First-principles data

## SnZnAsSb (Cc), gallium at the zinc position, 1 in every 8 substituted
DFT (LDA) results
remark: doubtful: it includes the strain energy of another functional's geometry
energy of substitution: 0.28 eV

## LaAgInGa (F-43m), (110) surface, 7.5 Å film
DFT-PBEsol results
surface energy σ: 0.86 J/m2

## SnCsSb(11-20) surface (P6_3mc), film thickness 9.0 Å
WC results
electron affinity: 2.41 eV

## In3Ag3Ni4 (P-3m1)
DFT-r2SCAN results
lattice parameter a: 4.290 Å
lattice constant c: 10.43 Å

## ordered SnS0.5Se0.5 (R3m)
HISS results
calculated maximum bandgap in the neighbourhood of the Fermi energy: 0.248 eV
calculated energy gap between occupied and unoccupied states: 0.248 eV

## Zn3RuLa2 (R-3m), neutral zinc vacancy defect, 24-atom simulation cell
DFT-PBEsol results
DOS near E_F (about ±0.4 eV): 0.790 states/eV per atom

## Zr4PtGa3 (Pmm2), Pd substituting for Pt, 1 in 4
BEEF-vdW results
energy of substitution: 0.92 eV

## WFe3Si2 (P4/mmm)
DFT-PBEsol results
DOS near E_F (about ±0.4 eV): 0.618 states/eV per atom

## MgB4 (Pnma)
HSE12s results
calculated E_g: 0.60 eV

## CdCN2 (R-3m), vanadium at the cadmium position, dopant: V, 12.5%
HLE16 results
total spin magnetic moment of the cell: 2.999 Bohr magnetons
max. atomic spin moment m_s: 2.912 Bohr magnetons

## TaLi3O4(010) surface (C2/m), film thickness 7.6 Å
HISS+SOC results
calculated minimum direct energy gap: 4.305 eV
observed: bulk TaLi3O4 (alloy, Fm-3m): smallest direct gap 4.95 eV (diffuse reflectance)

## Ga2Te5 (I4/m), vanadium at the gallium position, 1 in every 8 substituted
DFT-r2SCAN results
energy of substitution: 0.45 eV

## Y4As2SbBi (P2/m)
DFT-r2SCAN results
enthalpy of formation: -1.53 eV/atom

## AgPdYMg(110) surface (F-43m), film thickness 12.0 Å
DFT-HSE06 results
DOS near E_F (about ±0.2 eV): 0.535 states/eV per atom

## MgSc2Fe (P4/mmm), (110) surface, 11.0 Å film
MS1 results
DOS near E_F (about ±0.2 eV): 0.891 states/eV per atom

## MoDyB4(010) surface (Pbam), film thickness 11.6 Å
DFT-PBEsol results
surface energy σ: 2.88 J/m2

## MnGe4Se5, (100) film, about 9 Å thick, with Pb for the outermost Ge
DFT-r2SCAN results
ionisation energy: 3.41 eV

## Co2Rh(100) surface (P4/nmm), film thickness 5.2 Å
DFT-HSE06 results
net magnetic moment μ: 1.80 μB per atom

## Ni4Co3Ir (C2/m), neutral nickel vacancy defect (next to 5 Co, 1 Ir and 6 Ni), 32-atom simulation cell, with respect to the elemental phases
DFT-r2SCAN results
ΔE_f: 1.60 eV

## La2Pd3AuSb4 (C222)
DFT-r2SCAN results
lattice constant c: 10.46 Å

## MgTi3C (Pm-3m), Ag substituting for Mg, 1 in 7
DFT-PBEsol results
energy of substitution: -0.31 eV

## Ta3Sr2NaO9 (P-3m1), neutral oxygen vacancy defect (5-fold site), 30-atom simulation cell, with respect to the elemental phases
r2SCAN+D3(BJ) results
ΔE_f: 7.00 eV

## Rh3VLa2As4 (C222), silicon at the arsenic position (site 2 of 3), 1 in every 12 substituted
DFT-r2SCAN results
DOS near E_F (about ±0.4 eV): 0.468 states/eV per atom
spin polarization near E_F: 9.16 %
total spin magnetic moment of the cell: 6.873 Bohr magnetons
max. atomic spin moment m_s: 2.227 Bohr magnetons

## NaGaO2, (010) film, about 7 Å thick
WC results
ionisation energy: 5.70 eV